First-principles data

With TM, we obtain for SrYZn<sub>2</sub>Ga<sub>2</sub> [P-3m1, #164] a N(E) within ~0.2 eV of E<sub>F</sub> of 0.412 states/eV per atom.
With HSE06, we obtain for Ta<sub>2</sub>CoRu<sub>5</sub> [I4/mmm, #139] (under 3 GPa pressure) a N(E) within ~0.2 eV of E<sub>F</sub> of 0.838 states/eV per atom.
With HSE06, we obtain for Nb<sub>2</sub>Co [I4/mcm, #140] (+3% biaxial strain parallel to (110)) a N(E) within ~0.2 eV of E<sub>F</sub> of 0.541 states/eV per atom, a strain energy per atom of 12.63 meV atom⁻¹ and an average in-plane stress (tensile positive) of 4.305 GPa.
When unstrained Ni3Co (alloy, Fm-3m) is measured, the ordered moment is 1.9 μB (for Co, neutron diffuse scattering). With HSE06, we obtain for L12 Ni<sub>3</sub>Co [Pm-3m, #221] (+1.6% biaxial strain parallel to (001)) (remark: doubtful: the cells may be in different spin or electronic states, so their differences needn't come from the stated change) a N(E) within ~0.2 eV of E<sub>F</sub> of 0.326 states/eV per atom, a spin polarization near the Fermi level of -41.23 %, a highest spin magnetic moment among all atomic sites of 2.335 μB, a strain energy per atom of 47.08 meV atom⁻¹ and an average in-plane stress (tensile positive) of -2.144 GPa.
With PBEsol, we obtain for TaTiAu<sub>8</sub> [Cmmm, #65] a N(E) within ~0.2 eV of E<sub>F</sub> of 0.528 states/eV per atom, a Hill-averaged shear modulus G<sub>H</sub> of 41.56 GPa, a modulus of elasticity (Hill average) of 115.6 GPa, a ν<sub>H</sub> of 0.391, a longitudinal wave speed c<sub>L</sub> in a polycrystal of 3.613 km/s and a polycrystalline transverse sound velocity of 1.530 km/s.
Calculations on CuAg<sub>4</sub>Sn [C2/m, #12] with HSEsol yield a N(E) within ~0.2 eV of E<sub>F</sub> of 0.201 states/eV per atom.
With revTPSS, we obtain for Sc<sub>2</sub>Zr<sub>2</sub>Ag [I4/mmm, #139] a N(E) within ~0.2 eV of E<sub>F</sub> of 1.245 states/eV per atom.
With HSE06, we obtain for InGa<sub>3</sub>NAs<sub>3</sub> [Pm, #6] a N(E) within ~0.2 eV of E<sub>F</sub> of 0.015 states/eV per atom, a Hill-averaged shear modulus G<sub>H</sub> of 45.99 GPa, a modulus of elasticity (Hill average) of 115.8 GPa, a ν<sub>H</sub> of 0.259, a H<sub>V</sub> (empirical estimate) of 6.945 GPa and a longitudinal wave speed c<sub>L</sub> in a polycrystal of 5.005 km/s.
Calculations on SrCuSn<sub>2</sub>Si [I4mm, #107] (at the lattice parameters of SrPtSn<sub>2</sub>Si) with r2SCAN yield a N(E) within ~0.2 eV of E<sub>F</sub> of 0.198 states/eV per atom.
Calculations on TiNbC<sub>2</sub> [P-6m2, #187] with rMS-RPBEl yield a N(E) within ~0.2 eV of E<sub>F</sub> of 0.285 states/eV per atom and an average Fermi velocity of 5.993 10⁵ m/s.
With r2SCAN, we obtain for tin triphosphide [Pmm2, #25] (at the lattice parameters of SnAs<sub>3</sub>) a N(E) within ~0.2 eV of E<sub>F</sub> of 0.480 states/eV per atom.
Calculations on Pt2Mo-type MoNi<sub>2</sub> with LDA yield a N(E) within ~0.2 eV of E<sub>F</sub> of 0.717 states/eV per atom and an average Fermi velocity of 3.851 10⁵ m/s.
Calculations on HfNb<sub>2</sub>TaN<sub>4</sub> [P3m1, #156] with PBEsol yield a N(E) within ~0.2 eV of E<sub>F</sub> of 0.188 states/eV per atom, a Hill-averaged shear modulus G<sub>H</sub> of 202.3 GPa, a modulus of elasticity (Hill average) of 503.6 GPa, an elastic tensor component C<sub>11</sub> of 614.8 GPa, an elastic tensor component C<sub>12</sub> of 201.3 GPa and an elastic tensor component C<sub>13</sub> of 169.1 GPa.
Calculations on MnPt<sub>2</sub> [Immm, #71] with PBEsol (remark: not the ground state) yield a N(E) within ~0.2 eV of E<sub>F</sub> of 1.141 states/eV per atom, an average Fermi velocity of 3.479 10⁵ m/s, a spin polarization near the Fermi level of 49.28 % and a highest spin magnetic moment among all atomic sites of 3.326 μB.
Calculations on LaNi<sub>3</sub>Cu<sub>2</sub> [P6/mmm, #191] (-2.4% biaxial strain parallel to (0001)) with optB88-vdW yield a N(E) within ~0.2 eV of E<sub>F</sub> of 0.590 states/eV per atom, a strain energy per atom of 13.46 meV atom⁻¹ and an average in-plane stress (tensile positive) of -6.195 GPa.
With r2SCAN, we obtain for HfNiP [P-6m2, #187] (+1.2% biaxial strain parallel to (0001)) a N(E) within ~0.2 eV of E<sub>F</sub> of 0.526 states/eV per atom, an average Fermi velocity of 4.311 10⁵ m/s, a strain energy per atom of 5.234 meV atom⁻¹ and an average in-plane stress (tensile positive) of 4.712 GPa.
Calculations on CrGa2S4 [P-3m1] (-1.5% biaxial strain in the (0001) plane) with r2SCAN yield a N(E) within ~0.2 eV of E<sub>F</sub> of 0.497 states/eV per atom, a spin polarization near the Fermi level of 78.74 % and a highest spin magnetic moment among all atomic sites of 3.621 μB.
Calculations on Ca<sub>4</sub>AuCu [I422, #97] (+2% biaxial strain parallel to (001)) with vdW-DF3-opt2 yield a N(E) within ~0.2 eV of E<sub>F</sub> of 0.741 states/eV per atom, a strain energy per atom of 4.359 meV atom⁻¹ and an average in-plane stress (tensile positive) of 1.256 GPa.
Calculations on Rb<sub>3</sub>O<sub>4</sub>F [I4/mmm, #139] with MS-B86bl yield a N(E) within ~0.2 eV of E<sub>F</sub> of 1.746 states/eV per atom.
With optB88-vdW, we obtain for dicalcium cuprate [Immm, #71] (-2% biaxial strain parallel to (100)) a N(E) within ~0.2 eV of E<sub>F</sub> of 0.116 states/eV per atom.
With LDA, we obtain for CdCoNiPb [F-43m, #216] (at the lattice parameters of CdRhNiPb) a N(E) within ~0.2 eV of E<sub>F</sub> of 0.870 states/eV per atom, an average Fermi velocity of 3.300 10⁵ m/s, a spin polarization near the Fermi level of -31.07 % and a highest spin magnetic moment among all atomic sites of 0.807 μB.
Calculations on Mn<sub>2</sub>Co<sub>3</sub>Tl [Cmmm, #65] (at the lattice parameters of Mn<sub>2</sub>Co<sub>3</sub>Al) with HISS yield a N(E) within ~0.2 eV of E<sub>F</sub> of 0.273 states/eV per atom, a spin polarization near the Fermi level of -17.13 % and a highest spin magnetic moment among all atomic sites of 4.156 μB.
With r2SCAN, we obtain for Ba<sub>2</sub>Au<sub>2</sub>In [Immm, #71] a N(E) within ~0.2 eV of E<sub>F</sub> of 0.644 states/eV per atom, a free-carrier plasma energy averaged over all directions of 3.581 eV and a bulk resistivity × MFP, directional mean of 20.02 10⁻¹⁶ Ω m².
With HSEsol, we obtain for Hf<sub>4</sub>CO [P2/m, #10] a N(E) within ~0.2 eV of E<sub>F</sub> of 0.553 states/eV per atom.
Calculations on BaPdGeSi2 [I4mm] with PBEsol yield a N(E) within ~0.2 eV of E<sub>F</sub> of 0.336 states/eV per atom, a Hill-averaged shear modulus G<sub>H</sub> of 49.26 GPa, a modulus of elasticity (Hill average) of 124.1 GPa, an elastic tensor component C<sub>11</sub> of 148.6 GPa, an elastic tensor component C<sub>12</sub> of 55.28 GPa and an elastic tensor component C<sub>13</sub> of 56.59 GPa.
Calculations on WC-type NbN [P-6m2] (+1.5% shear strain between [11-20] and [1-100]) with PBEsol yield a N(E) within ~0.2 eV of E<sub>F</sub> of 0.123 states/eV per atom, a bulk resistivity × MFP, directional mean of 57.95 10⁻¹⁶ Ω m², a strain energy per atom of 1.418 meV atom⁻¹ and a τ<sub>shear</sub> of 2.851 GPa.
With HSE12s, we obtain for MgAl<sub>8</sub> [I4/mmm, #139] (remark: doubtful) a N(E) within ~0.2 eV of E<sub>F</sub> of 0.322 states/eV per atom.
With BLYP, we obtain for BaZn [Pm-3m] (remark: doubtful: it relaxed to a cell whose proportions differ from the given one's by over 8%) a N(E) within ~0.2 eV of E<sub>F</sub> of 0.686 states/eV per atom, an average Fermi velocity of 6.776 10⁵ m/s, a free-carrier plasma energy averaged over all directions of 5.233 eV, a Drude ħω_p (ab-plane component) of 5.213 eV, an unscreened plasma frequency along c of 5.272 eV and a bulk resistivity × MFP, directional mean of 13.32 10⁻¹⁶ Ω m².
Calculations on SbGa<sub>3</sub>NAs<sub>3</sub> [Pm, #6] with WC yield a N(E) within ~0.2 eV of E<sub>F</sub> of 0.155 states/eV per atom.
With LAK, we obtain for CoNi<sub>2</sub>Ga [P4/mmm, #123] (at the lattice parameters of PtNi<sub>2</sub>Ga) a N(E) within ~0.2 eV of E<sub>F</sub> of 0.588 states/eV per atom, an average Fermi velocity of 3.422 10⁵ m/s, a spin polarization near the Fermi level of -36.41 % and a highest spin magnetic moment among all atomic sites of 1.984 μB.
With HSE06, we obtain for SrAlPt<sub>2</sub>Ga<sub>4</sub> [Amm2, #38] a N(E) within ~0.2 eV of E<sub>F</sub> of 0.310 states/eV per atom.
With HSE06, we obtain for LaPdZnGe<sub>2</sub> [I-4m2, #119] a N(E) within ~0.2 eV of E<sub>F</sub> of 0.187 states/eV per atom, a Hill-averaged shear modulus G<sub>H</sub> of 52.85 GPa, a modulus of elasticity (Hill average) of 134.6 GPa, an elastic tensor component C<sub>11</sub> of 165.8 GPa, an elastic tensor component C<sub>12</sub> of 54.40 GPa and an elastic tensor component C<sub>13</sub> of 72.17 GPa.